{"formula": "As2Cu2Er", "sg": "P-3m1", "xc": "HSE06", "computed band-gap energy [eV]": 0.00}
{"formula": "HgRhSi2", "sg": "P4/nmm", "xc": "HSE06", "computed band-gap energy [eV]": 0.00}
{"formula": "CH3BCl5NSi", "sg": "P2_1/m", "xc": "HSE06+D3(BJ)", "computed band-gap energy [eV]": 6.31}
{"formula": "Hg3Pb2SeTe4", "sg": "I4mm", "xc": "SG4", "computed band-gap energy [eV]": 0.00}
{"formula": "Al4As2GaSb3", "sg": "I-4m2", "case": "-0.5% (001) biaxial strain", "xc": "HSE06", "computed band-gap energy [eV]": 1.58}
{"formula": "Pb7S5Se2", "sg": "C2/m", "case": "-1.5% (001) biaxial strain", "xc": "HSE03+SOC", "computed band-gap energy [eV]": 0.00}
{"formula": "Mg3MoN3", "sg": "Cmcm", "xc": "HSE06", "computed band-gap energy [eV]": 0.00}
{"formula": "LiHg2TlTe4", "sg": "C2", "xc": "HSE06", "computed band-gap energy [eV]": 0.71}
{"formula": "C2H6Cd", "sg": "P2_1/c", "xc": "HSE06+D3(BJ)", "computed band-gap energy [eV]": 4.79}
{"formula": "AsB3P2", "sg": "Pmm2", "case": "under 16 GPa", "xc": "GFN1-xTB (tight binding)", "computed band-gap energy [eV]": 1.61}
{"formula": "HgSSeZn", "sg": "R3m", "case": "-1.5% (0001) biaxial strain", "xc": "PBE0", "computed band-gap energy [eV]": 1.36}
{"formula": "S", "sg": "P3_221", "case": "+4.5% (11-20) biaxial strain, out-of-plane dimension fixed", "xc": "HSE06+D3", "computed band-gap energy [eV]": 2.93, "experiment": "unstrained S (native sulfur, Fddd): band gap 2.6 eV (approximate)"}
{"formula": "NbO6TaV", "sg": "P4_2nm", "case": "ferromagnetic", "xc": "HSE06", "computed band-gap energy [eV]": 0.86}
{"formula": "K2SSe3Ta2", "sg": "P3m1", "xc": "DD-r²SCANH", "computed band-gap energy [eV]": 1.27}
{"formula": "3R-CCl2Lu2", "case": "+2% strain along the [1-100] axis, no transverse cell relaxation", "xc": "HSE06+D3(BJ)", "computed band-gap energy [eV]": 1.73}
{"formula": "Fe2PtPd2Ni2", "sg": "C2/m", "xc": "r²SCAN", "computed band-gap energy [eV]": 0.00}
{"formula": "Bi2Ti6Zn", "sg": "P-62m", "xc": "LDA", "computed band-gap energy [eV]": 0.00}
{"formula": "OSc4", "sg": "Cmce", "case": "under +1.2% shear between [001] and [010]", "xc": "r²SCAN", "computed band-gap energy [eV]": 0.00}
{"formula": "BC2Re2Sc2", "sg": "P1", "xc": "OFR2", "computed band-gap energy [eV]": 0.00}
{"formula": "As2Ba2F2IrRh", "sg": "P-4m2", "xc": "vdW-DF-cx", "computed band-gap energy [eV]": 0.00}
{"formula": "AsAuCa", "sg": "P-6m2", "xc": "HSE12", "computed band-gap energy [eV]": 0.00}
{"formula": "Cu2Rh3", "sg": "R-3m", "xc": "LDA", "computed band-gap energy [eV]": 0.00}
{"formula": "TiSi2-type Al2Ru", "case": "+2.4% axial strain in the [010] direction", "xc": "sX-LDA", "computed band-gap energy [eV]": 0.22, "experiment": "unstrained Al2Ru (Fddd): band gap 0.3 eV (polycrystal, 95% dense, Arrhenius fit of resistivity above 500 K)"}
{"formula": "CFe2Ga", "sg": "P-6m2", "case": "-1% (10-10) biaxial strain", "xc": "HSE06", "computed band-gap energy [eV]": 0.00}